DFT results

crystal  symmetry  case  method  remark  result  experiment
perovskite-type NbRbO<sub>3</sub>  #38  -  HSE06 hybrid DFT  -  V/N 13.8 Å^3/atom  volume 13.63 Å³/atom (300 K, diffraction)
ordered MgZr<sub>0.5</sub>Ti<sub>0.5</sub>O<sub>3</sub>  #146  1 + 1 superlattice  SevenNet-l3i5 (machine-learned potential)  -  Voigt–Reuss–Hill shear modulus 71.82 GPa; VRH Young's modulus 186.7 GPa; highest phonon frequency at q = 0 for the cell used in the calculation 731.4 cm-1; Poisson's ratio (Voigt–Reuss–Hill average) 0.300; polycrystalline longitudinal elastic wave velocity v<sub>l</sub> 7.719 km s⁻¹; speed of sound (shear waves, polycrystal) 4.129 km s⁻¹  -
SnZrGe<sub>2</sub>O<sub>8</sub>  #65  1 + 1 superlattice  mBJ  -  effective mass of electrons 0.41 m0  -
Ba<sub>2</sub>CPNIBr  #8  1 + 1 superlattice  HSE06 hybrid DFT  -  median optical excitation energy 7.421 eV  -
intermetallic RhSnPb  #64  1 + 1 superlattice  optPBE-vdW  -  density of states within about 0.4 eV of the Fermi energy 0.480 states/eV per atom  -
intermetallic Mo<sub>2</sub>FeCoIr<sub>4</sub>  #47  1 + 1 superlattice  rVV10  -  density of states within about 0.4 eV of the Fermi energy 0.884 states/eV per atom  -
aluminum gallium telluride (AlGaTe<sub>3</sub>)  #44  1 + 1 superlattice  PET-OMat-S (machine-learned potential)  -  V/N 37.1 Å^3/atom  -
Cr4In  I4/m  -  DFT-LDA  not the ground state; doubtful  density of states within about 0.4 eV of the Fermi energy 0.800 states/eV per atom  -
intermetallic PtAu<sub>3</sub>  #166  -  EAM (force field)  -  V/N 16.5 Å^3/atom  -
MoW  P4/mmm  3 + 3 superlattice  EAM (force field)  -  Voigt–Reuss–Hill shear modulus 138.9 GPa; VRH Young's modulus 359.3 GPa; Poisson's ratio (Voigt–Reuss–Hill average) 0.293; polycrystalline longitudinal elastic wave velocity v<sub>l</sub> 5.679 km s⁻¹; speed of sound (shear waves, polycrystal) 3.073 km s⁻¹; θ<sub>D</sub> from elastic constants 407.0 K  -
barium calcium sulfide (Ba<sub>3</sub>Ca<sub>3</sub>S<sub>5</sub>)  #8  1 + 1 superlattice  DFT (PBEsol)  -  V/N 29.1 Å^3/atom  -
intermetallic Cr<sub>3</sub>Co  #223  -  DFT (PBEsol)  -  net magnetization 0.33 Bohr magnetons per atom  -